First-principles data

compound  space group  case  functional  remark  result  measured
ZnMgO2 (100) surface  Cmmm  11.8 Å thick film  rigid-ion Morse (force field)  -  surface energy 2.90 J/m²  -
WMoSe4  P-6m2  V_W^0 defect, 24-atom supercell, referenced to the pure elements  PET-OMat-S (machine-learned potential)  doubtful: it includes the strain energy of another functional's geometry  formation enthalpy 4.23 eV  -
tin monoxide  Pmn21  -  PET-OMat-S+D3(BJ) (machine-learned potential)  -  cell volume per atom 18.1 Å³/atom  SnO (P4/nmm): volume = 17.48 Å³/atom (diffraction)
Ti4CuLiS8  F-43m  -  DFT-r2SCAN  -  calculated band gap 0.00 eV  -
zinc tin antimonide (11-20) surface  R3m  6.7 Å thick film  DFT (LDA)  -  calculated band gap 0.00 eV  bulk ZnSnSb2 (I-42d): band gap = 0.4 eV
Mo3NaSe3 (0001) surface  P63/m  6.7 Å thick film  MACE-MPA-0+D3(BJ) (machine-learned potential)  -  surface energy 1.23 J/m²  -
silver  -  film with its surfaces parallel to the (001) planes, around 10 angstroms thick, outermost silver swapped out for copper  RPBE  -  work function φ 4.12 eV  -
NiPdGe2 (100) surface  Pmn21  3.6 Å thick film  DFT-PBE  -  electronic DOS in a window of about ±0.4 eV centered on the Fermi energy 0.596 states/eV per atom  -
Mo2Ca2Sr3BaO12  P-4m2  -  DFT-r2SCAN  -  density ρ 5.020 g/cm3; mean nearest-neighbor separation 2.145 Å; cell length a 5.869 Å; c 8.298 Å; mean Ba–neighbor distance (12 nearest neighbors) 2.961 Å; mean Sr–neighbor distance (12 nearest neighbors) 2.932 Å  -
Mo2Ti2ZrHfN6  Pm  -  rSCAN  -  calculated band gap 0.00 eV  -
InAlNSb  P3m1  (11-20) surface, 7.8 Å film  DFT-PBEsol  -  mean nearest-neighbor separation 2.103 Å; geometric slab thickness excluding atomic radii 7.383 Å; minimum interatomic distance 1.800 Å  -
SnSiO4  Cmmm  -  HSE06@PBE  -  calculated lowest direct bandgap 4.324 eV  -
Cu  Fm-3m  (001) surface, 3.6 Å film  DFT-PBE  -  work function φ 4.84 eV  work function = 4.59 eV (fcc, single crystal, (001) face)
CdZn2Mg4O7  C2/m  -  SevenNet-l3i5 (machine-learned potential)  -  cell volume per atom 10.5 Å³/atom  -
Cs3AuGe4  Pmmn  -  DFT-PBEsol  -  density ρ 5.249 g/cm3; mean nearest-neighbor separation 2.942 Å; cell length a 7.101 Å; unit-cell edge length b 12.94 Å; c 6.103 Å; mean Cs–neighbor distance (12 nearest neighbors) 3.871 Å  a = 7.179, b = 12.993, c = 6.122 Å (on the paper's own axes)
silver metagermanate (100) surface  Pmmn  9.1 Å thick film  DFT-r2SCAN  -  surface energy 0.69 J/m²  -
zinc-blende indium phosphide  F-43m  -  DFT-PBEsol  -  cell length a 5.869 Å; density ρ 4.789 g/cm3; mean nearest-neighbor separation 2.542 Å; minimum interatomic distance 2.542 Å  a = 5.87 Å (300 K), density = 4.78 g/cm³ (single crystal, 298 K)
GaTe  -  sheet, under +2.4% of biaxial strain in its plane  DFT-HSE06  -  calculated widest band gap in the vicinity of the Fermi level 1.752 eV; calculated HOMO-LUMO gap 1.752 eV  -
ZnPtY2 (110) surface  P4/mmm  12.6 Å thick film  DFT-PBE  -  surface energy 1.04 J/m²  -
SnGeSeTe (11-20) surface  R3m  4.2 Å thick film  optB88-vdW  doubtful: it includes the strain energy of another functional's geometry  surface energy 0.34 J/m²  -
SnTiSr2O6 (100) surface  I4/m  8.5 Å thick film  DFT-PBEsol  -  electron affinity (EA) 3.54 eV  -
PbSn3O8  Cmmm  neutral Sn vacancy (site 1 of 2), 24-atom cell  PBE+D3  doubtful  calculated widest band gap in the vicinity of the Fermi level 0.429 eV  -
Fe2SSe  P4mm  -  PBE+D3(BJ)  doubtful  cell length a 3.609 Å; c 5.078 Å; density ρ 5.592 g/cm3; mean nearest-neighbor separation 2.186 Å; average layer spacing d_avg 5.078 Å  -
MoSSe  -  P_S defect in a sheet, 8.33% P substitution  DFT-PBE  -  calculated widest band gap in the vicinity of the Fermi level 1.200 eV; calculated HOMO-LUMO gap 0.077 eV  -